- orthorhombic CuHfNiRh (#47), -1.6% (001) biaxial strain: r²SCAN atomic volume 13.6 A^3/atom
- orthorhombic Ir<sub>2</sub>MgTa (#47): HSE transverse elastic wave velocity in the polycrystal 2.586 km/s, Debye characteristic temperature from elastic data 344.0 K
- cubic AlO<sub>4</sub>V (#216), -1% (001) biaxial strain: HSE computed energy band gap 5.07 eV
- orthorhombic In<sub>5</sub>La<sub>2</sub>Rh<sub>4</sub>Zn (#65): HSEsol atomic volume 20.4 A^3/atom
- alpha-O (#12), at p = 3 GPa: Hartree-Fock maximum local spin moment 0.731 Bohr magnetons
- tetragonal BaBiIO<sub>2</sub> (#107), under +2.25% shear between [100] and [001]: GGA-PBEsol static dielectric constant 23.6
- trigonal HfSe<sub>9</sub>Sn<sub>4</sub>Te (#156): rVV10 E<sub>f</sub> -0.45 eV atom⁻¹
- monoclinic Co<sub>5</sub>Ni (#10): EAM (force field) G<sub>Hill</sub> 64.85 GPa, Young's modulus E in the Hill approximation 173.4 GPa, Poisson's ratio (Voigt–Reuss–Hill average) 0.337, polycrystalline longitudinal elastic wave velocity v<sub>l</sub> 5.481 km/s, transverse elastic wave velocity in the polycrystal 2.716 km/s, Debye characteristic temperature from elastic data 406.6 K
- BaTe (Pm-3m): vdW-DF3-opt2 computed energy band gap 0.70 eV
- Ta3Ti3N4 (P4mm): GGA-PBEsol atomic volume 11.6 A^3/atom
- PbTiF6 (Fm-3m), -1.5% uniaxial strain along [001]: GGA-PBEsol static dielectric constant 13.1
- trigonal AlAs<sub>2</sub>Ga (#156), +1% (0001) biaxial strain: r²SCAN total energy per atom referenced to zero strain 2.369 meV per atom, average in-plane stress (tensile positive) 1.691 GPa
- rhombohedral Cl<sub>2</sub>F<sub>2</sub>La<sub>2</sub>Se (#166), -1.2% [1-100] uniaxial strain: r²SCAN+D3(BJ) computed E<sub>g</sub> (direct) 3.009 eV
- Y2BiSbSe6 (Pm): GGA-PBEsol computed energy band gap 0.60 eV
- Ba2MgF6 (P-3m1): r²SCAN+D4 harmonic average of the effective mass of holes over crystal directions 1.734 m_0
- rhombohedral S<sub>2</sub>W, -1.2% [1-100] uniaxial strain: mTASK computed E<sub>g</sub> (direct) 2.134 eV [observed: unstrained S2W (3R, R3m): smallest direct gap 2.06 eV (77 K, A exciton transition energy, exciton binding not added)]
- orthorhombic Cu<sub>2</sub>O (#63): PET-OMat-S (machine-learned potential) atomic volume 13.4 A^3/atom [observed: Cu2O (Pn-3m): volume 12.96 Å³/atom (diffraction)]
- tetragonal ClSbSr<sub>4</sub>Te<sub>2</sub> (#139): GGA-PBEsol (remark: doubtful) average electron effective mass 0.35 m_0
- LiNbPtHg (F-43m): LC-ωPBE computed energy band gap 5.14 eV
- tetragonal In<sub>2</sub>Ni<sub>2</sub>Sr (#139): BLYP atomic volume 22.3 A^3/atom
- B11 AuTi: r²SCAN density of states N(E) averaged over approximately E<sub>F</sub> ± 0.2 eV 0.504 states/eV per atom, mean Fermi velocity ⟨v<sub>F</sub>⟩ 4.433 10⁵ m/s, G<sub>Hill</sub> 66.88 GPa, Young's modulus E in the Hill approximation 175.5 GPa, C11 201.9 GPa, C12 134.1 GPa
- cubic TiV<sub>4</sub>W (#216), -1% (001) biaxial strain: r²SCAN atomic volume 14.2 A^3/atom
- monoclinic Ag<sub>5</sub>FH<sub>4</sub> (#12), same cell size and shape as Na<sub>5</sub>H<sub>4</sub>F: r²SCAN mean nearest-neighbour distance 1.879 angstrom, average distance from the Ag site to its 6 nearest neighbors 2.408 angstrom
- hexagonal AgAl<sub>3</sub>CuLa (#187): GGA-PBEsol C33 179.3 GPa, C44 65.20 GPa, ħω_p (directional average) 4.342 eV, unscreened plasma energy in the basal plane 4.476 eV, free-carrier plasma energy in the c direction 4.060 eV, (ρλ)_avg over directions 17.28 10⁻¹⁶ Ω m²